DFT results

| formula | space group | system | method | remark | calculated energy gap [eV] | observed |
|---|---|---|---|---|---|---|
| monoclinic MoO2 | P2_1/c, monoclinic | - | RPBE | - | 0.00 | - |
| K2AgIn3Se6 | C2/c, monoclinic | - | r2SCAN0 | - | 3.05 | - |
| NbBr5 | P-1, triclinic | on the r2SCAN+rVV10 structure | QSGW with the vertex | - | 3.26 | NbBr5 (phase not stated): band gap 2.0 eV |
| argyrodite-type Ag7AsS6 | - | on the r2SCAN structure | B3LYP | - | 1.81 | - |
| antifluorite Mg2Pb | - | on the r2SCAN structure | hybrid DFT (HSE06) | - | 0.23 | - |
| Ba3Er2P4S16 | Pbcn | on the r2SCAN structure | PBEsol-1/2 | 4f levels left out | 2.99 | - |
| BaAg2SnS4 | I222, orthorhombic | - | B3LYP | - | 1.85 | band gap 1.88 eV (orthorhombic, single crystal) |
| RhAs3 | Im-3 | - | hybrid DFT (HSE06) | - | 0.00 | - |
| eulytite-type Bi4Ge3O12 | - | on the r2SCAN structure | HSE06 with spin-orbit coupling | - | 4.47 | band gap 4.1 eV (eulytite, 298 K, approximate value) |
| pyrite-type OsS2 | Pa-3 | on the r2SCAN structure | DD-r2SCANH | without spin–orbit coupling, which may invert its bands | 0.51 | optical gap 2.0 eV (298 K) |
| TaCl4 | C2/m, monoclinic | - | hybrid DFT (HSE06) | - | 2.29 | - |
| defect chalcopyrite HgGa2Se4 | - | on the r2SCAN+rVV10 structure | G0W0@r2SCAN | - | 2.18 | band gap 1.95 eV |
| Ag5IO6 | R-3c, rhombohedral | on the r2SCAN structure | G0W0@r2SCAN | - | 1.13 | band gap 1.4 eV (optical) |
| InI | Cmcm, orthorhombic | on the r2SCAN+rVV10 structure | DD-RSH-CAM with spin-orbit coupling | - | 1.40 | - |
| wulfenite (PbMoO4) | - | - | hybrid DFT (HSE06) | - | 3.99 | - |
| Sm4GaSbS9 | Aea2, orthorhombic | on the r2SCAN structure | B3LYP | 4f levels left out | 3.51 | optical gap 2.23 eV (orthorhombic) |
| Ru2Ge3 | P-4c2, tetragonal | on the r2SCAN structure | TASK | - | 0.44 | band gap 0.34 eV (tetragonal high-temperature phase, high-temperature phase, gap derived from resistivity, resistivity vs temperature) |
| CuSO4 | Pnma | - | revPBE | it relaxed far from the starting structure | 0.64 | - |
| Ba2In2Se5 | Pbca, orthorhombic | - | PBE0 | - | 3.03 | - |
| δ-Y2S3 | P2_1/m, monoclinic | on the r2SCAN structure | mBJ | - | 2.18 | band gap 2.58 eV (monoclinic) |
| tetragonal spinel LiZnNbO4 | P4_322, tetragonal | - | HSE06+D3 | - | 4.69 | - |
| α-Li2O | - | - | optB88-vdW | - | 5.18 | band gap 8.0 eV |
| CsTa3O6(SeO3)2 | P-3m1, trigonal | on the r2SCAN structure | LC-ωPBE | - | 9.66 | - |
| NaYbS2 | R-3m, rhombohedral | on the r2SCAN structure | hybrid DFT (HSE06) | - | 2.24 | band gap 2.7 eV (optical absorption) |